First-principles data

Ge1 Li4 S4 (space group Pnma) by PBE => lattice constant a 14.121 Å, lattice constant b 7.789 Å, lattice constant c 6.210 Å [experiment: a = 14.034, b = 7.755, c = 6.15 Å (diffraction, on the paper's own axes)]